With GGA-PBEsol, we obtain for ordered MgS0.5Se0.5 (P-4m2) an elastic stiffness constant C33 of 63.73 GPa, an elastic stiffness constant C44 of 24.34 GPa, a Voigt-Reuss-Hill Poisson ratio ν_VRH of 0.359, a polycrystalline longitudinal sound velocity of 5.231 km/s, a S-wave velocity of the polycrystalline material of 2.450 km/s and a Debye temperature from elastic constants of 283.5 K.
Calculations on zinc indium selenide (ZnIn2Se4) (I-4) with GGA-PBE yield an elastic stiffness constant C33 of 43.98 GPa, an elastic stiffness constant C44 of 22.14 GPa, a Voigt-Reuss-Hill Poisson ratio ν_VRH of 0.255, a polycrystalline longitudinal sound velocity of 3.165 km/s, a S-wave velocity of the polycrystalline material of 1.816 km/s and a Debye temperature from elastic constants of 196.8 K.
With GGA-PBE, we obtain for Cu2InAlS4 (P-3m1) an elastic stiffness constant C33 of 240.8 GPa, an elastic stiffness constant C44 of 5.36 GPa, a Voigt-Reuss-Hill Poisson ratio ν_VRH of 0.374 and a mh* (harmonic average over directions) of 0.782 mₑ.
With rVV10, we obtain for rock-salt zirconium(III) nitride an elastic stiffness constant C33 of 515.1 GPa, an elastic stiffness constant C44 of 112.9 GPa, a Voigt-Reuss-Hill Poisson ratio ν_VRH of 0.251, a polycrystalline longitudinal sound velocity of 7.849 km/s, a S-wave velocity of the polycrystalline material of 4.527 km/s and a Debye temperature from elastic constants of 646.6 K. Experimentally, ZrN (Fm-3m) has a C44 of 138 GPa (rock salt), a Poisson's ratio of 0.25 and a Debye temperature of 515 K (calorimetric, heat capacity).
With r²SCAN, we obtain for In2AlAs3 (I-4m2) an elastic stiffness constant C33 of 92.61 GPa, an elastic stiffness constant C44 of 43.55 GPa, a Voigt-Reuss-Hill Poisson ratio ν_VRH of 0.277, a Vickers hardness (empirical model) of 5.059 GPa, a polycrystalline longitudinal sound velocity of 4.642 km/s and a S-wave velocity of the polycrystalline material of 2.579 km/s.
With PBE+D4, we obtain for Al3 As2 Sb1 (I-4m2) (constrained to the Ga3As2Sb lattice) an elastic stiffness constant C33 of 96.89 GPa, an elastic stiffness constant C44 of 46.66 GPa, a Voigt-Reuss-Hill Poisson ratio ν_VRH of 0.264, a polycrystalline longitudinal sound velocity of 5.387 km/s, a S-wave velocity of the polycrystalline material of 3.052 km/s and a Debye temperature from elastic constants of 346.3 K.
With DFT-LDA, we obtain for 2H-zinc monosulfide an elastic stiffness constant C33 of 164.7 GPa and an elastic stiffness constant C44 of 30.56 GPa. Measurements on ZnS (P63mc) find a C33 of 140 GPa (single crystal, ultrasonic) and a C44 of 28.6 GPa.
With DFT-LDA, we obtain for Ga2AlAs3 (I-4m2) an elastic stiffness constant C33 of 112.9 GPa, an elastic stiffness constant C44 of 55.10 GPa, a Voigt-Reuss-Hill Poisson ratio ν_VRH of 0.253, a Vickers hardness (empirical model) of 6.529 GPa, a polycrystalline longitudinal sound velocity of 5.218 km/s and a S-wave velocity of the polycrystalline material of 3.000 km/s.
Calculations on YPbPS (P4/mmm) with GGA-PBE yield an elastic stiffness constant C33 of 154.9 GPa, an elastic stiffness constant C44 of 25.57 GPa, a Voigt-Reuss-Hill Poisson ratio ν_VRH of 0.253, a polycrystalline longitudinal sound velocity of 4.539 km/s, a S-wave velocity of the polycrystalline material of 2.610 km/s and a Debye temperature from elastic constants of 296.8 K.
With AM05, we obtain for matlockite-type CaFCl an elastic stiffness constant C33 of 69.53 GPa, an elastic stiffness constant C44 of 32.35 GPa, a Voigt-Reuss-Hill Poisson ratio ν_VRH of 0.282, a polycrystalline longitudinal sound velocity of 5.504 km/s, a S-wave velocity of the polycrystalline material of 3.033 km/s and a Debye temperature from elastic constants of 390.7 K.
With rev-vdW-DF2, we obtain for ordered W0.5Mo0.5SSe (P-6m2) an elastic stiffness constant C33 of 55.70 GPa and an elastic stiffness constant C44 of 16.58 GPa.
With GGA-PBEsol, we obtain for wurtzite cadmium(II) telluride an elastic stiffness constant C33 of 72.25 GPa, an elastic stiffness constant C44 of 11.84 GPa, a Voigt-Reuss-Hill Poisson ratio ν_VRH of 0.349, a polycrystalline longitudinal sound velocity of 3.215 km/s, a S-wave velocity of the polycrystalline material of 1.549 km/s and a Debye temperature from elastic constants of 160.2 K. Experimentally, CdTe (F-43m) has a Poisson's ratio of 0.4. Experimentally, CdTe (sphalerite, F-43m) has a Debye temperature of 163 K (0 K). Experimentally, CdTe (zincblende, F-43m) has a longitudinal speed of sound of 3.4 km/s (300 K) and a transverse speed of sound of 1.7 km/s (300 K).
With GGA-PBEsol, we obtain for aluminium nitride (AlN) an elastic stiffness constant C33 of 357.5 GPa and an elastic stiffness constant C44 of 110.8 GPa. When it is measured, the C33 is 395 GPa (wurtzite) and the C44 is 124.6 GPa (single crystal, 300 K).
With GGA-PBE, we obtain for Br1 K2 Na2 P1 (P4mm) an elastic stiffness constant C33 of 20.51 GPa, an elastic stiffness constant C44 of 6.14 GPa, a Voigt-Reuss-Hill Poisson ratio ν_VRH of 0.289, a polycrystalline longitudinal sound velocity of 3.479 km/s, a S-wave velocity of the polycrystalline material of 1.896 km/s and a Debye temperature from elastic constants of 199.0 K.
With rVV10, we obtain for brucite H2MgO2 (P-3m1) an elastic stiffness constant C33 of 76.49 GPa, an elastic stiffness constant C44 of 28.53 GPa and a Voigt-Reuss-Hill Poisson ratio ν_VRH of 0.210. Measurements on it find a C33 of 46.3 GPa (brucite, trigonal, single crystal, 300 K, Brillouin scattering) and a C44 of 21.7 GPa (brucite, trigonal, single crystal, 300 K, Brillouin scattering).
With GGA-PBE, we obtain for δ′-niobium(III) nitride (P6_3/mmc) an elastic stiffness constant C33 of 622.5 GPa, an elastic stiffness constant C44 of 193.1 GPa, a Voigt-Reuss-Hill Poisson ratio ν_VRH of 0.242, a polycrystalline longitudinal sound velocity of 8.365 km/s, a S-wave velocity of the polycrystalline material of 4.880 km/s and a Debye temperature from elastic constants of 730.6 K. Experiment gives NbN (hexagonal epsilon-NbN, P63/mmc) a Poisson's ratio of 0.272 (ceramic, 300 K, ultrasonic interferometry), a longitudinal speed of sound of 8.77 km/s (ceramic, 300 K, ultrasonic interferometry), a transverse speed of sound of 4.91 km/s (ceramic, 300 K, ultrasonic interferometry) and a Debye temperature of 738 K (ceramic, 300 K, from elastic constants, ultrasonic interferometry).
Calculations on D022 titanium trialuminide (I4/mmm) with GGA-PBEsol yield an elastic stiffness constant C33 of 227.5 GPa, an elastic stiffness constant C44 of 98.05 GPa, a Voigt-Reuss-Hill Poisson ratio ν_VRH of 0.176, a polycrystalline longitudinal sound velocity of 8.260 km/s, a S-wave velocity of the polycrystalline material of 5.178 km/s and a Debye temperature from elastic constants of 679.9 K. In experiments on it, the C33 is 217.5 GPa (tetragonal, single crystal), the C44 is 92 GPa (tetragonal, single crystal), the Poisson's ratio is 0.16 (single crystal) and the Debye temperature is 681 K (single crystal, 295 K, from elastic constants, ultrasonic velocities).
With GGA-PBEsol, we obtain for ordered Sr0.5Ca0.5SnO3 (P4/mmm) an elastic stiffness constant C33 of 316.2 GPa, an elastic stiffness constant C44 of 72.23 GPa, a Voigt-Reuss-Hill Poisson ratio ν_VRH of 0.266, a polycrystalline longitudinal sound velocity of 6.922 km/s, a S-wave velocity of the polycrystalline material of 3.909 km/s and a Debye temperature from elastic constants of 548.1 K.
With GGA-PBEsol, we obtain for hexagonal diamond elemental silicon an elastic stiffness constant C33 of 211.2 GPa, an elastic stiffness constant C44 of 47.07 GPa, a Voigt-Reuss-Hill Poisson ratio ν_VRH of 0.236, a Vickers hardness (empirical model) of 9.085 GPa, a polycrystalline longitudinal sound velocity of 8.651 km/s and a S-wave velocity of the polycrystalline material of 5.087 km/s. Measurements on Si (Fd-3m) find a Vickers hardness of 12 GPa and a longitudinal speed of sound of 8490 m/s, or 8.49 km/s (typical value). Measurements on Si (cubic, Fd-3m) find a Poisson's ratio of 0.28. Measurements on Si (diamond, Fd-3m) find a transverse speed of sound of 5.845 km/s (298 K).
With r²SCAN, we obtain for YScAlN3 (P3m1) (on the lattice of YScGaN3) an elastic stiffness constant C33 of 410.1 GPa, an elastic stiffness constant C44 of 114.3 GPa, a Voigt-Reuss-Hill Poisson ratio ν_VRH of 0.264, a polycrystalline longitudinal sound velocity of 8.114 km/s, a S-wave velocity of the polycrystalline material of 4.593 km/s and a Debye temperature from elastic constants of 667.9 K.
Calculations on Ti2HfCN2 (I4/mmm) with GGA-PBEsol yield an elastic stiffness constant C33 of 644.1 GPa, an elastic stiffness constant C44 of 178.0 GPa, a direction-averaged ωp of 6.239 eV, an intraband plasma frequency ωp (E ∥ ab) of 6.083 eV, a Drude plasma frequency for light polarized along c of 6.540 eV and a ρ × λ (directional average) of 8.435 10⁻¹⁶ Ω m².
Calculations on r-boron nitride with rVV10 yield an elastic stiffness constant C33 of 36.72 GPa, an elastic stiffness constant C44 of 5.11 GPa and a Voigt-Reuss-Hill Poisson ratio ν_VRH of 0.221. Measurements on BN (cubic, F-43m) find a Poisson's ratio of 0.12 (polycrystal, 298 K).
With r²SCAN, we obtain for rutile niobium(IV) oxide (P4_2/mnm) an elastic stiffness constant C33 of 361.8 GPa, an elastic stiffness constant C44 of 96.77 GPa, a Voigt-Reuss-Hill Poisson ratio ν_VRH of 0.323, a polycrystalline longitudinal sound velocity of 8.220 km/s, a S-wave velocity of the polycrystalline material of 4.200 km/s and a Debye temperature from elastic constants of 615.8 K. When NbO2 (tetragonal, I41/a) is measured, the Poisson's ratio is 0.318 (298 K, Hill average from single-crystal constants, ultrasonic pulse), the longitudinal speed of sound is 7.832 km/s (296 K, Hill average from single-crystal constants, ultrasonic pulse), the transverse speed of sound is 4.069 km/s (298 K, Hill average from single-crystal constants, ultrasonic pulse) and the Debye temperature is 594.8 K (296 K, from elastic constants, Hill average of measured single-crystal constants).
With optB88-vdW, we obtain for Al1 As2 B1 (R3m) an elastic stiffness constant C33 of 213.1 GPa, an elastic stiffness constant C44 of 51.07 GPa, a Voigt-Reuss-Hill Poisson ratio ν_VRH of 0.218, a Vickers hardness (empirical model) of 8.704 GPa, a polycrystalline longitudinal sound velocity of 6.250 km/s and a S-wave velocity of the polycrystalline material of 3.754 km/s.
With GGA-PBEsol, we obtain for Hf1 N2 Nb1 (P4/mmm) an elastic stiffness constant C33 of 674.8 GPa, an elastic stiffness constant C44 of 113.0 GPa, a Voigt-Reuss-Hill Poisson ratio ν_VRH of 0.277, a polycrystalline longitudinal sound velocity of 6.813 km/s, a S-wave velocity of the polycrystalline material of 3.785 km/s and a Debye temperature from elastic constants of 565.9 K.
Calculations on As1 Na1 Se2 (R-3m) with GGA-PBEsol yield an elastic stiffness constant C33 of 66.17 GPa, an elastic stiffness constant C44 of 25.67 GPa, a Voigt-Reuss-Hill Poisson ratio ν_VRH of 0.246, a polycrystalline longitudinal sound velocity of 4.186 km/s, a S-wave velocity of the polycrystalline material of 2.428 km/s and a Debye temperature from elastic constants of 283.5 K.
With GGA-PBE, we obtain for strontium disilicide (SrSi2) (P-3m1) an elastic stiffness constant C33 of 68.39 GPa, an elastic stiffness constant C44 of 41.96 GPa, a Voigt-Reuss-Hill Poisson ratio ν_VRH of 0.246, a polycrystalline longitudinal sound velocity of 5.440 km/s, a S-wave velocity of the polycrystalline material of 3.157 km/s and a Debye temperature from elastic constants of 363.5 K. Measurements on SrSi2 (P4332) find a Debye temperature of 380 K (polycrystal, from elastic constants, quoted from Hashimoto et al.).
With rVV10, we obtain for Pb1 S2 Zn1 (P6_3mc) an elastic stiffness constant C33 of 85.14 GPa, an elastic stiffness constant C44 of 10.27 GPa, a Voigt-Reuss-Hill Poisson ratio ν_VRH of 0.342, a polycrystalline longitudinal sound velocity of 3.451 km/s, a S-wave velocity of the polycrystalline material of 1.693 km/s and a Debye temperature from elastic constants of 194.1 K.
With GGA-PBE, we obtain for rutile-type silicon(IV) oxide an elastic stiffness constant C33 of 691.4 GPa and an elastic stiffness constant C44 of 229.0 GPa. In the lab, SiO2 (P42/mnm) shows a C33 of 776 GPa (stishovite (rutile structure), 298 K) and a C44 of 252 GPa (stishovite (rutile structure), 298 K).
Calculations on Be1 Cd3 S3 Se1 (R3m) with GGA-PBEsol yield an elastic stiffness constant C33 of 109.7 GPa, an elastic stiffness constant C44 of 20.34 GPa, a Voigt-Reuss-Hill Poisson ratio ν_VRH of 0.343, a polycrystalline longitudinal sound velocity of 4.469 km/s, a S-wave velocity of the polycrystalline material of 2.183 km/s and a Debye temperature from elastic constants of 258.9 K.
Calculations on platinum disulphide (PtS2) (P6_3mc) with PBE+D3(BJ) yield an elastic stiffness constant C33 of 43.68 GPa and an elastic stiffness constant C44 of 18.70 GPa.
Calculations on Al1 In2 O6 Sc1 (P-6m2) with GGA-PBEsol yield an elastic stiffness constant C33 of 280.2 GPa, an elastic stiffness constant C44 of 80.86 GPa, a Voigt-Reuss-Hill Poisson ratio ν_VRH of 0.323, a polycrystalline longitudinal sound velocity of 7.013 km/s, a S-wave velocity of the polycrystalline material of 3.583 km/s and a Debye temperature from elastic constants of 524.3 K.